First-principles data

With strained cells' levels (r2SCAN, without spin-orbit coupling), we obtain for Mg2VN3 (Cmc2_1) a hole deformation potential Ξh of 2.9 eV.
With phonons at Γ and the response to a field (r2SCAN), we obtain for Cu2MgGeTe4 (I-42m) an εs (AMSET input) of 14.2 and an effective polar-optical-phonon (POP) energy of 28 meV.
Calculations on Mg3V2O8 (Cmce) with r²SCAN yield a net magnetic moment μ of 0.00 μ_B/atom.
With r²SCAN, we obtain for the (101) face of ZnMo8O10 (I4_1md) a surface formation energy of 2.00 J/m^2.
Calculations on β-HfMo2O8 (C2/c) with the Bethe-Salpeter equation for an X-ray absorption spectrum (on r2SCAN's bands) (remark: at one of O's 4 sites) yield a X-ray absorption cross section at the first maximum of the oxygen K edge from the Bethe–Salpeter equation of 1.23 Mb.
With r2SCAN+rVV10, we obtain for ordered InAs0.25P0.75 (Amm2) a lattice thermal conductivity along the most conductive direction at 300 K (BTE, r2SCAN) of 36.38 W/(m·K).
With a photodiode's simulation (drift-diffusion, with HSE06's gap and AMSET on r2SCAN's bands), we obtain for Tl2MgSnTe4 (I-42m) (wavelength: 530, thickness: 500, diameter: 5, bias: 0, gap: HSE06, bands: semilocal) a PD bandwidth of 2.67 GHz, a QE (λ = 530 nm) of 100 %, a bandwidth-efficiency product of 2.67 GHz and a saturation photocurrent per unit area of 325.7 A/cm².
With r²SCAN, we obtain for the (021) face of ordered Ga0.125Al0.875N (Cm) a surface formation energy of 2.36 J/m^2.
Calculations on Fe4CoSi (P4/mmm) with r²SCAN yield a shear modulus G of 102 GPa and an elastic modulus (E) of 261 GPa.
With HSE, we obtain for Si3As4 (P-43m) a computed direct gap Eg^dir of 0.99 eV.
With r2SCAN+rVV10, we obtain for As2TeSe2 (C2/m) a net magnetic moment μ of 0.00 μ_B/atom.
Calculations on the (001) surface of Li2CdTiO4 (I-42m) with r²SCAN (remark: may be polar) yield a surface formation energy of 2.08 J/m^2.
With r²SCAN, we obtain for the (111) face of PbSi3 (P-4m2) a surface formation energy of 0.77 J/m^2.
With HSE, we obtain for YAsTe (Pnma) a computed direct gap Eg^dir of 0.59 eV.
With r²SCAN, we obtain for LuScO3 (P6_3cm) a ρ of 6.86 g cm⁻³, a signed distance to the hull of all other phases (positive above) of 40 meV/atom and a cohesion energy of 7.16 eV per atom.
Calculations on Cd2ZnTe3 (Imm2) with a photodiode's simulation (drift-diffusion, with HSE06's gap and carriers and r2SCAN+rVV10's spectrum) yield a QE (λ = 850 nm) of 0.00 %.
With r2SCAN+U, we obtain for BiMnGaO5 (Pbam) a bulk modulus K of 175 GPa.
Calculations on MnZr2O6 (C2/m) with r2SCAN+U yield a phonon mean free path at 50% cumulative lattice thermal conductivity at 300 K (BTE, r2SCAN+U) of 46.0 nm and a r2SCAN+U BTE 4ph share of heat-carrying phonon scattering at T = 300 K of 2.8 %.
With r2SCAN+rVV10, we obtain for Sr2Cu2CoO2Se2 (I4/mmm) an enthalpy of formation of -1.55 eV per atom.
With Boltzmann equation in PET-OMat, on a structure that the potential relaxed and DFT didn't, we obtain for Bi6NpO12 (R-3) (temperature: 300) (remark: without scattering by spins) a bb component of the lattice thermal conductivity tensor at 300 K (BTE with MLIP force constants) of 1.22 W/(m·K) and a κL along c at 300 K (MLIP-BTE) of 1.65 W/(m·K).
With r²SCAN, we obtain for the (31-1) face of Ho2Ta2C3 (C2/m) an electron work function of 3.43 eV.
With HSE, we obtain for Sr-åkermanite (Sr2MgSi2O7) a computed direct gap Eg^dir of 6.63 eV and a bandgap calculated with spin–orbit coupling (SOC) of 6.33 eV. In the lab, it shows an optical gap of 7.29 eV (powder, 10 K, host exciton peak in synchrotron VUV excitation spectrum).
With HSE06+D3, we obtain for SnS2 (Ibam) an enthalpy of formation of -0.35 eV per atom. Measurements on SnS2 (P-3m1) find a formation enthalpy of -153.6 kJ/mol (298 K).
With r²SCAN, we obtain for Lu2Co2Zn (Cmmm) a shear modulus G of 34 GPa and an elastic modulus (E) of 89 GPa.
With r²SCAN, we obtain for the (221) face of TiFe (Pm-3m) (spin-paired calculation) an electron work function of 3.97 eV.
With r²SCAN, we obtain for the (210) face of A15 V3Ir an electron work function of 4.37 eV.
Calculations on Gd3CuO6 (P-1) (temperature: 300, grain: 50) with r2SCAN+U yield a r2SCAN+U BTE 4ph share of heat-carrying phonon scattering at T = 300 K of 13.4 %, a phonon mean free path at 50% cumulative lattice thermal conductivity at 300 K (BTE, r2SCAN+U) of 19.1 nm and a fraction of bulk lattice thermal conductivity retained at a grain size of 50 nm (300 K, r2SCAN+U) of 66.2 %.
Calculations on tetragonal chalcocite (Cu2S) (temperature: 600, bands: hse06, carriers: electrons, doping: 19) with strained cells' stresses (r2SCAN) yield a longitudinal elastic constant cl (input to AMSET) of 146 GPa.
With r2SCAN+rVV10, for the best-conducting or the mean polarisation, we obtain for Mg3Bi2O (Cmcm) a lowest plasmon energy for the most conductive or the average polarisation of 2.57 eV.
Calculations on Zr4TlC3 (R-3m) with r²SCAN yield a volume per atom of 15.8 Å^3/atom.
With r²SCAN, we obtain for the (221) face of Sc2Ni2Zn (P4/mbm) (spin-paired calculation) a surface formation energy of 1.48 J/m^2.
With r²SCAN, we obtain for BaSnS2 (P2_1/c) a ρ of 4.48 g cm⁻³, a signed distance to the hull of all other phases (positive above) of -19 meV/atom and a cohesion energy of 4.31 eV per atom. When BaSnS2 (P21/c) is measured, the density is 4.6298 g/cm³ (monoclinic, X-ray density).